Calculated properties

Q: What does PBE0 give for Ga3AlO6 (R3)?
A: The calculated smallest direct gap is 5.673 eV.
Experimentally, Al0.5Ga1.5O3 (alloy, monoclinic beta, C2/m) has a band gap of 5.15 eV (film, XPS energy loss onset).